DFT results

With r²SCAN, we obtain for Ba₂EuSbO₆ (#225) a density of 6.93 g/cm³, an energy above competing phases of -108 meV/atom and a cohesive energy of 5.33 eV/atom. Experiment gives Ba2EuSbO6 (Fm-3m) a density of 6.996 g/cm³.
Calculations on Hf₂TiO₆ (#14) with HSE yield a volume of 11.1 Å³ per atom.
With r²SCAN+rVV10, we obtain for Tl₄SnTe₃ (#166) a shear modulus of 12 GPa and a Young's modulus of 30 GPa.
Calculations on Sr2PbO4 (Pbam) with r²SCAN yield an energy to give off O2 of 3.01 eV per molecule and a mass that the first step gives off as O2 of 3.6 %.
With r²SCAN+rVV10, we obtain for calcium manganese oxide (#148) a formation energy of -2.63 eV per atom. Measurements on CaMnO3 (Pnma) find a formation enthalpy of -1238 kJ/mol (powder).
Calculations on Pt₂RhGa (#139) (no spin) with r²SCAN yield a formation energy of -0.33 eV per atom.
With r²SCAN, we obtain for Zr₅Sb₃ (#193) (no spin) a formation energy of -0.76 eV per atom.
With GGA-PBE, we obtain for ScAuGe (#194) a magnetic moment of 0.00 μB per atom.